First-principles data

| crystal | space group | system | functional | remark | result | experimental value |
|---|---|---|---|---|---|---|
| ordered W0.5Mo0.5Se2 | No. 187 | - | GLLB-SC | - | average electron effective mass 0.50 m₀ | - |
| WSe2 | - | sheet | r2SCAN meta-GGA | - | unit-cell edge length a 3.316 Å; average nearest-neighbour interatomic distance 2.536 Å; vertical distance between the top and bottom atoms 3.325 Å | - |
| Ga2InN3 | No. 156 | - | DFT (PBE) | doubtful: it includes the strain energy of another functional's geometry | enthalpy of formation -0.17 eV/atom | - |
| Zn2HgCdS4 | No. 156 | - | Stillinger-Weber (force field) | - | minimum optical phonon frequency ω_min at the Γ point (imaginary modes negative) 52.93 cm-1 | - |
| HfSSe | No. 156 | under +1.5% shear between [1-100] and [11-20] | HSE06 hybrid DFT | - | calculated E_gap 1.32 eV | - |
| Pt3CaSrO8 | No. 160 | - | DFT-LDA | - | calculated lowest direct bandgap 0.860 eV | - |
| ordered Ga0.5Al0.5Sb | No. 8 | - | r2SCAN meta-GGA | - | min. Sb–1NN distance 2.786 Å; longest Sb–neighbour distance in the first coordination sphere 3.487 Å | - |
| K2TeI6 | Fm-3m | - | r2SCAN meta-GGA | - | enthalpy of formation -0.99 eV/atom | - |
| NaCl-type lithium bromide | - | - | PET-OMat-S (machine-learned potential) | - | volume per atom 20.9 Å³/atom | volume = 20.81 Å³/atom (diffraction) |
| zinc-blende Si0.5Ge0.5 | No. 216 | (110) biaxial strain, ε = -1.2% | DFT (PBE) | - | calculated E_gap 0.46 eV | Si0.5Ge0.5 (alloy, amorphous): optical gap = 1.43 eV (film, hydrogenated a-Si,Ge:H, about 50 at.% Ge, magnetron sputtered, Tauc plot) |
| hafnium orthosilicate (HfSiO4) | No. 164 | - | r2SCAN meta-GGA | - | ρ 3.382 g/cm^3; average nearest-neighbour interatomic distance 1.735 Å; unit-cell edge length a 5.504 Å; lattice constant c 10.13 Å; average distance from the Hf site to its 4 nearest neighbors 1.902 Å | HfSiO4 (tetragonal, I41/amd): density = 7 g/cm³ (298 K) |
| lithium iron arsenate (LiFeAsO4) | No. 62 | using the LiFePO4 cell parameters | rev-vdW-DF2 | - | total magnetic moment per atom 0.57 μB/atom | - |
| B2 CoFe | No. 221 | - | DFT (PBE) | - | bulk elastic modulus 192 GPa | bulk modulus = 188 GPa (300 K) |
| SnSi3CGe3 | Cm | -1.2% uniaxial strain along [001] | PET-MAD-S 1.6 (machine-learned potential) | - | strain energy 1.215 meV/atom; uniaxial stress (tension positive) -1.698 GPa | - |
| AgScRb2Br6 | No. 123 | P4/mmm chemical order, 67% hetero-pairs | DFT (PBE) | - | ρ 3.890 g/cm^3; average nearest-neighbour interatomic distance 2.906 Å | - |
| Cd3Pd3Sb2 | No. 6 | - | revTPSS | - | electronic DOS g(E_F) 0.390 states/eV per atom | - |
| WSSe | P-6m2 | -1% biaxial strain in the (0001) plane | PBE+D3(BJ) | doubtful | ⟨ε_∞⟩ 12.54; orientationally averaged refractive index in the long-wavelength limit 3.541 | - |
| BaAl2HfO6 | P4/mmm | at 7.5 GPa | DFT (PBE) | doubtful | hole eff. mass (directional harmonic avg.) 2.196 m₀ | - |
| CsCl-type cesium bromide | No. 221 | using the CsAu cell parameters | r2SCAN meta-GGA | - | average nearest-neighbour interatomic distance 3.707 Å; average distance from the Br site to its 8 nearest neighbors 3.707 Å | - |
| AlAg2Co | No. 156 | under uniaxial strain of +0.75% in the [11-20] direction | DFT (PBEsol) | - | mean lateral strain ε_lat -0.257 % | - |
| ordered CdS0.5Te0.5 | No. 8 | - | r2SCAN meta-GGA | - | enthalpy of formation -0.64 eV/atom | - |
| gallium-I | - | at a pressure of 4 GPa | DFT (PBE) | without LO-TO splitting | highest phonon wavenumber at q = 0 (without LO–TO splitting) 247 cm-1 | Ga (Cmce) at ambient pressure: highest zone-centre phonon = 246 cm⁻¹ (Raman scattering) |
| ordered Ta0.75Nb0.25C | No. 221 | (001) biaxial strain, ε = +2.4% | DFT (PBE) | - | volume per atom 11.6 Å³/atom | - |
| Al3Ga3P2As4 | No. 156 | under +1.12% shear between [1-100] and [0001] | GLLB-SC | - | hole eff. mass (directional harmonic avg.) 0.241 m₀ | - |